SG4 run on monoclinic GeSiCSn (Cc), at 10 GPa finished: volume = 16.2 Å³ per atom
LDA run on monoclinic PbCdSn2Se4 (C2/m) finished: volume = 25.2 Å³ per atom
GGA-PBEsol run on trigonal Cd4Zn2Se5Te (P3m1) finished: volume = 27.1 Å³ per atom
GGA-PBEsol run on orthorhombic ordered SnSe0.5Te0.5 (Pmm2) finished: volume = 29.0 Å³ per atom
r²SCAN run on alpha-cristobalite gallium orthophosphate finished: volume = 14.0 Å³ per atom [measured: volume 13.89 Å³/atom (diffraction)]
PET-OMAD-S (machine-learned potential) run on monoclinic Ge2SnTeS3 (Cm) finished: volume = 23.7 Å³ per atom
PET-OMAD-S (machine-learned potential) run on tetragonal BaMgAsBr (P4/nmm), -1% biaxial strain in the (110) plane finished: volume = 28.1 Å³ per atom
AM05 run on tetragonal ordered Pd2Ge0.5Si0.5 (P4/mmm) finished: volume = 15.6 Å³ per atom